1. Ba3GeO5 (space group P-43m, no. 215): SevenNet-l3i5 (machine-learned potential) atomic volume 20 Å³/atom
2. Y2Rh4AlGa3 (space group Amm2): vdW-DF3-opt2 atomic volume 18 Å³/atom
3. H2SO4 (space group C2/c, no. 15): HSE06+D3(BJ) atomic volume 11 Å³/atom; vs lab value: volume 11.15 Å³/atom (diffraction)
4. BeHgS2 (space group Pmc21, no. 26): PET-OMAD-S (machine-learned potential) atomic volume 19 Å³/atom
5. Hf2GaSb3 (space group P-4m2, no. 115): PET-MAD-S 1.6 (machine-learned potential) atomic volume 22 Å³/atom
6. K4H2SeSI2 (space group Pm, no. 6): DFT (PBEsol) atomic volume 31 Å³/atom
7. ZrV2Nb3 (space group Imm2, no. 44): r2SCAN meta-GGA atomic volume 17 Å³/atom
8. ordered Cd0.25Zn0.75Se0.25Te0.75 (space group R3m, no. 160), at p = 2 GPa: r2SCAN meta-GGA atomic volume 28 Å³/atom
9. Ba2Sr2CuPdO4Se2 (space group I-4m2, no. 119): vdW-DF3-opt1 atomic volume 19 Å³/atom
10. YRh2Sn (space group I4/mmm, no. 139): HSE06 hybrid DFT atomic volume 18 Å³/atom
11. ordered Ga0.5Al0.5Te0.125Se0.875 (space group P3m1, no. 156): PET-MAD-S 1.6+D3(BJ) (machine-learned potential) atomic volume 25 Å³/atom
12. ZrTi2AlIn2 (space group I4/mmm, no. 139): PET-OMat-S (machine-learned potential) atomic volume 19 Å³/atom